| Formula | Symmetry | System | Theory | V/N [Å3/atom] | measured |
|---|---|---|---|---|---|
| HfSnS4 | P3m1 | +1.5% uniaxial strain along [1-100] | PET-OMat-S+D3(BJ) (machine-learned potential) | 22 | - |
| PdS2Cl6 | P-1 | under 3 GPa | rVV10 | 22 | - |
| Cs2NaLi3F6 | C2 | - | r2SCAN | 14 | - |
| Pd3Zn | P-6m2 | - | HSE12s | 15 | - |
| TiPt2Se6 | P-3m1 | at 4 GPa | rev-vdW-DF2 | 20 | - |
| Ga4NP3 | Amm2 | - | LDA | 17 | - |
| KScSe2 | R-3m | - | r2SCAN | 26 | - |
| Sn3Ge8Pb | P3m1 | under biaxial strain of -1.5% in the (11-20) plane | r2SCAN | 27 | - |
| CdAs2 | I4122 | +0.8% uniaxial strain along [001] | PBEsol | 25 | - |
| MgPdZn2 | P4/mmm | - | vdW-DF-cx | 15 | - |
| V2Fe | P-3m1 | under 2.5 GPa | r2SCAN | 12 | - |
| ZnHfN2 | I-42d | under biaxial strain of +0.8% in the (001) plane | PBEsol | 13 | - |
| ZrSn3Se8 | R-3m | - | HSE06+D3(BJ) | 25 | - |
| anatase (titanium(IV) oxide) | - | [110] axis strained uniaxially by +0.5% | PBEsol | 11 | unstrained TiO2 (I41/amd): volume = 11.17 Å³/atom (diffraction) |
| HfAgZnIn | P4mm | - | LDA | 17 | - |
| Hf2WPd | Cmmm | - | PET-MAD-S 1.6 (machine-learned potential) | 18 | - |
| Mg3CdO4 | P-6m2 | - | r2SCAN | 12 | - |
| CsNaMg2P2 | P4mm | - | r2SCAN | 27 | - |
| MgZn2Sc2O6 | R3m | - | PBEsol | 12 | - |
| TiTe2 (titanium(IV) telluride) | Fd-3m | - | PET-OMAD-S (machine-learned potential) | 26 | TiTe2 (P-3m1): volume = 26.76 Å³/atom (diffraction) |
| Rb4SeTe | R-3m | - | PBEsol | 46 | - |
| BaClBr | P4/nmm | - | BLYP | 39 | - |
| GeSi2 | I41/amd | under biaxial strain of +0.8% in the (001) plane | LDA | 21 | - |
| Ag2PbGeCl6 | R3 | - | PBEsol | 26 | - |